Calculated properties

WSSe (space group R3m), -0.75% equibiaxial strain in (0001); PBE+D3(BJ); calculated band gap 0.85 eV [measured: WSSe (R3m): optical gap 1.84 eV (film, 1 layer, photoluminescence band centre)]
Pb<sub>6</sub>SSe<sub>2</sub>Te<sub>3</sub> (space group C2/m), +2.4% equibiaxial strain in (001); PBEsol; calculated band gap 0.26 eV
Ga<sub>2</sub>TeSe (space group P-3m1), biaxially strained by +2% in the (0001) plane, cell otherwise fixed; HSE06@PBE; calculated band gap 0.72 eV [measured: GaTe0.5Se0.5 (alloy, monoclinic, C2/m): band gap 1.8 eV (nanostructure, photoluminescence)]
Mg<sub>4</sub>PCl<sub>5</sub> (space group P-62m); WC; calculated band gap 2.71 eV
full-Heusler NbFe2Al (space group Fm-3m), -1.5% biaxial strain in the (001) plane; PBE (remark: doubtful: the gap is so narrow that the bands may be crossed or inverted); calculated band gap 0.10 eV
Cu<sub>2</sub>InGaTe<sub>4</sub> (copper indium gallium telluride) (space group I-4); rSCAN; calculated band gap 0.41 eV [measured: Cu2InGaTe4 (alloy, I-42d): band gap 1.27 eV (film, optical absorption)]
TaNbN<sub>2</sub> (tantalum niobium nitride) (space group C2); TPSS; calculated band gap 0.00 eV
MoSeTe, nanosheet; HSE06; calculated band gap 1.85 eV
elemental sulfur (space group P3<sub>1</sub>21); HSEsol; calculated band gap 2.71 eV [measured: S (orthorhombic, Fddd): band gap 2.6 eV]
HfZrMo4 (space group F-43m), at 5 GPa; PBE; calculated band gap 0.00 eV
SnNaTeSe (space group R3m), 8 GPa; PBEsol; calculated band gap 0.00 eV
trimagnesium diphosphide (space group P-3m1); GW (G₀W₀@PBE); calculated band gap 1.77 eV [measured: Mg3P2 (Ia-3): band gap 1.6 eV (approximate value)]